Simulation summary

cubic SrPd$_7$ (#225) was studied in DFT (PBEsol), where its Voigt-Reuss-Hill Poisson ratio ν$_{VRH}$ equals 0.361, its polycrystalline longitudinal elastic wave velocity v$_l$ equals 4.397 km/s, its transverse acoustic velocity v$_T$ in polycrystalline form equals 2.050 km/s and its Debye characteristic temperature from elastic data equals 273.2 K.

Within DFT (PBEsol), cubic V$_6$CoPd (#200) is found to have a Voigt-Reuss-Hill Poisson ratio ν$_{VRH}$ of 0.302, a polycrystalline longitudinal elastic wave velocity v$_l$ of 6.832 km/s, a transverse acoustic velocity v$_T$ in polycrystalline form of 3.641 km/s and a Debye characteristic temperature from elastic data of 518.3 K.

cubic ZnIr$_2$Te$_4$ (#227) was studied in DFT (PBEsol), where its Voigt-Reuss-Hill Poisson ratio ν$_{VRH}$ equals 0.305, its polycrystalline longitudinal elastic wave velocity v$_l$ equals 3.757 km/s, its transverse acoustic velocity v$_T$ in polycrystalline form equals 1.991 km/s and its Debye characteristic temperature from elastic data equals 226.7 K.

Within DFT (PBEsol), monoclinic Rb$_3$Cr$_3$Se$_5$S (#8) is found to have a Voigt-Reuss-Hill Poisson ratio ν$_{VRH}$ of 0.257, a polycrystalline longitudinal elastic wave velocity v$_l$ of 4.230 km/s, a transverse acoustic velocity v$_T$ in polycrystalline form of 2.419 km/s and a Debye characteristic temperature from elastic data of 280.1 K.

pyrite-type GeN$_2$ (#205) was studied in DFT (r2SCAN), where its Voigt-Reuss-Hill Poisson ratio ν$_{VRH}$ equals 0.150, its polycrystalline longitudinal elastic wave velocity v$_l$ equals 9.644 km/s, its transverse acoustic velocity v$_T$ in polycrystalline form equals 6.186 km/s and its Debye characteristic temperature from elastic data equals 988.9 K.

cubic Sr$_4$Zr$_3$PbO$_{12}$ (#229) was studied in DFT (PBEsol), where its Voigt-Reuss-Hill Poisson ratio ν$_{VRH}$ equals 0.271, its polycrystalline longitudinal elastic wave velocity v$_l$ equals 6.708 km/s, its transverse acoustic velocity v$_T$ in polycrystalline form equals 3.760 km/s and its Debye characteristic temperature from elastic data equals 513.4 K.

Within PET-MAD-S 1.6 (machine-learned potential), triclinic AlInTeS$_5$ (#1) is found to have a Voigt-Reuss-Hill Poisson ratio ν$_{VRH}$ of 0.214, a polycrystalline longitudinal elastic wave velocity v$_l$ of 2.880 km/s, a transverse acoustic velocity v$_T$ in polycrystalline form of 1.737 km/s and a Debye characteristic temperature from elastic data of 189.5 K.

tetragonal Cd$_4$GeS$_5$ (#139) was studied in DFT (PBEsol), where its Voigt-Reuss-Hill Poisson ratio ν$_{VRH}$ equals 0.296, its polycrystalline longitudinal elastic wave velocity v$_l$ equals 4.788 km/s, its transverse acoustic velocity v$_T$ in polycrystalline form equals 2.577 km/s and its Debye characteristic temperature from elastic data equals 318.1 K.

Within DFT (PBEsol), orthorhombic TiFeB$_2$ (#38) is found to have a Voigt-Reuss-Hill Poisson ratio ν$_{VRH}$ of 0.209, a polycrystalline longitudinal elastic wave velocity v$_l$ of 9.045 km/s, a transverse acoustic velocity v$_T$ in polycrystalline form of 5.487 km/s and a Debye characteristic temperature from elastic data of 866.9 K.

monoclinic Fe$_8$Co$_3$Ni (#12) was studied in DFT (PBEsol), where its Voigt-Reuss-Hill Poisson ratio ν$_{VRH}$ equals 0.314, its polycrystalline longitudinal elastic wave velocity v$_l$ equals 6.254 km/s, its transverse acoustic velocity v$_T$ in polycrystalline form equals 3.259 km/s and its Debye characteristic temperature from elastic data equals 487.2 K.

Within DFT (PBEsol), Ba2TiTaO6 (Fm-3m) is found to have a Voigt-Reuss-Hill Poisson ratio ν$_{VRH}$ of 0.254, a polycrystalline longitudinal elastic wave velocity v$_l$ of 6.513 km/s, a transverse acoustic velocity v$_T$ in polycrystalline form of 3.741 km/s and a Debye characteristic temperature from elastic data of 525.5 K.

cubic NbCoCu$_4$ (#216) was studied in DFT (PBEsol), where its Voigt-Reuss-Hill Poisson ratio ν$_{VRH}$ equals 0.327, its polycrystalline longitudinal elastic wave velocity v$_l$ equals 5.717 km/s, its transverse acoustic velocity v$_T$ in polycrystalline form equals 2.897 km/s and its Debye characteristic temperature from elastic data equals 420.9 K.

Within DFT (PBEsol), cubic FrKTiCl$_6$ (#216) is found to have a Voigt-Reuss-Hill Poisson ratio ν$_{VRH}$ of 0.302, a polycrystalline longitudinal elastic wave velocity v$_l$ of 2.418 km/s, a transverse acoustic velocity v$_T$ in polycrystalline form of 1.289 km/s and a Debye characteristic temperature from elastic data of 140.5 K.

Nb3Ni (Pm-3n) was studied in hybrid DFT (HSE06), where its Voigt-Reuss-Hill Poisson ratio ν$_{VRH}$ equals 0.305, its polycrystalline longitudinal elastic wave velocity v$_l$ equals 6.010 km/s, its transverse acoustic velocity v$_T$ in polycrystalline form equals 3.181 km/s and its Debye characteristic temperature from elastic data equals 418.9 K.

Au2AgPdIn2 (C2) was studied in DFT (r2SCAN), where its Voigt-Reuss-Hill Poisson ratio ν$_{VRH}$ equals 0.412, its polycrystalline longitudinal elastic wave velocity v$_l$ equals 3.277 km/s, its transverse acoustic velocity v$_T$ in polycrystalline form equals 1.266 km/s and its Debye characteristic temperature from elastic data equals 162.4 K.

Within DFT (PBEsol), half-Heusler ZrPtSn is found to have a Voigt-Reuss-Hill Poisson ratio ν$_{VRH}$ of 0.299, a polycrystalline longitudinal elastic wave velocity v$_l$ of 4.770 km/s, a transverse acoustic velocity v$_T$ in polycrystalline form of 2.555 km/s and a Debye characteristic temperature from elastic data of 306.9 K.

cubic ordered Mg$_{0.25}$Hg$_{0.75}$Te (#215) was studied in DFT (r2SCAN), where its Voigt-Reuss-Hill Poisson ratio ν$_{VRH}$ equals 0.344, its polycrystalline longitudinal elastic wave velocity v$_l$ equals 2.929 km/s, its transverse acoustic velocity v$_T$ in polycrystalline form equals 1.429 km/s and its Debye characteristic temperature from elastic data equals 146.0 K.

MgY3N (Pm-3m) was studied in hybrid DFT (HSE06), where its Voigt-Reuss-Hill Poisson ratio ν$_{VRH}$ equals 0.238, its polycrystalline longitudinal elastic wave velocity v$_l$ equals 5.692 km/s, its transverse acoustic velocity v$_T$ in polycrystalline form equals 3.337 km/s and its Debye characteristic temperature from elastic data equals 385.9 K.

Within DFT (PBEsol), orthorhombic Pd$_3$Cu (#25) is found to have a Voigt-Reuss-Hill Poisson ratio ν$_{VRH}$ of 0.372, a polycrystalline longitudinal elastic wave velocity v$_l$ of 4.820 km/s, a transverse acoustic velocity v$_T$ in polycrystalline form of 2.172 km/s and a Debye characteristic temperature from elastic data of 303.3 K.

Within DFT (PBEsol), cubic RhCu$_7$ (#225) is found to have a Voigt-Reuss-Hill Poisson ratio ν$_{VRH}$ of 0.355, a polycrystalline longitudinal elastic wave velocity v$_l$ of 5.164 km/s, a transverse acoustic velocity v$_T$ in polycrystalline form of 2.445 km/s and a Debye characteristic temperature from elastic data of 361.0 K.

Nb3Sb (Pm-3n) was studied in DFT (r2SCAN), where its Voigt-Reuss-Hill Poisson ratio ν$_{VRH}$ equals 0.290, its polycrystalline longitudinal elastic wave velocity v$_l$ equals 5.760 km/s, its transverse acoustic velocity v$_T$ in polycrystalline form equals 3.132 km/s and its Debye characteristic temperature from elastic data equals 394.1 K. In experiments on it, the Debye temperature is 345 K (by calorimetry).

Within DFT (PBEsol), Ti6Al2N (Fm-3m) is found to have a Voigt-Reuss-Hill Poisson ratio ν$_{VRH}$ of 0.390.

cubic InYAuAg (#216) was studied in DFT (r2SCAN), where its Voigt-Reuss-Hill Poisson ratio ν$_{VRH}$ equals 0.373, its polycrystalline longitudinal elastic wave velocity v$_l$ equals 3.575 km/s, its transverse acoustic velocity v$_T$ in polycrystalline form equals 1.606 km/s and its Debye characteristic temperature from elastic data equals 195.7 K.

cubic SrPdF$_6$ (#225) was studied in DFT-LDA, where its Voigt-Reuss-Hill Poisson ratio ν$_{VRH}$ equals 0.351.

Within DFT (r2SCAN), Sc6Sn2C (Fm-3m) is found to have a Voigt-Reuss-Hill Poisson ratio ν$_{VRH}$ of 0.254, a polycrystalline longitudinal elastic wave velocity v$_l$ of 5.587 km/s, a transverse acoustic velocity v$_T$ in polycrystalline form of 3.209 km/s and a Debye characteristic temperature from elastic data of 386.6 K.

cubic Zn$_4$SnSiO$_8$ (#216) was studied in DFT (PBEsol), where its Voigt-Reuss-Hill Poisson ratio ν$_{VRH}$ equals 0.376, its polycrystalline longitudinal elastic wave velocity v$_l$ equals 6.316 km/s, its transverse acoustic velocity v$_T$ in polycrystalline form equals 2.813 km/s and its Debye characteristic temperature from elastic data equals 429.8 K.

half-Heusler VFeSb was studied in DFT (PBEsol), where its Voigt-Reuss-Hill Poisson ratio ν$_{VRH}$ equals 0.340, its polycrystalline longitudinal elastic wave velocity v$_l$ equals 5.709 km/s, its transverse acoustic velocity v$_T$ in polycrystalline form equals 2.813 km/s and its Debye characteristic temperature from elastic data equals 376.2 K.

cubic TiMo$_3$CN$_3$ (#221) was studied in hybrid DFT (HSE06), where its Voigt-Reuss-Hill Poisson ratio ν$_{VRH}$ equals 0.319, its polycrystalline longitudinal elastic wave velocity v$_l$ equals 8.212 km/s, its transverse acoustic velocity v$_T$ in polycrystalline form equals 4.236 km/s and its Debye characteristic temperature from elastic data equals 660.4 K.

Within DFT (r2SCAN), Fe4Pt4AlGa (P2/m) is found to have a Voigt-Reuss-Hill Poisson ratio ν$_{VRH}$ of 0.387, a polycrystalline longitudinal elastic wave velocity v$_l$ of 4.339 km/s, a transverse acoustic velocity v$_T$ in polycrystalline form of 1.865 km/s and a Debye characteristic temperature from elastic data of 260.9 K.

cubic BaSiF$_6$ (#225) was studied in DFT (PBEsol), where its Voigt-Reuss-Hill Poisson ratio ν$_{VRH}$ equals 0.342.

Within BLYP, cubic RhIr$_7$ (#225) is found to have a Voigt-Reuss-Hill Poisson ratio ν$_{VRH}$ of 0.247, a polycrystalline longitudinal elastic wave velocity v$_l$ of 5.105 km/s, a transverse acoustic velocity v$_T$ in polycrystalline form of 2.959 km/s and a Debye characteristic temperature from elastic data of 393.9 K.

Within DFT-LDA, cubic HfRuIrGa (#216) is found to have a Voigt-Reuss-Hill Poisson ratio ν$_{VRH}$ of 0.305, a polycrystalline longitudinal elastic wave velocity v$_l$ of 5.136 km/s, a transverse acoustic velocity v$_T$ in polycrystalline form of 2.723 km/s and a Debye characteristic temperature from elastic data of 369.4 K.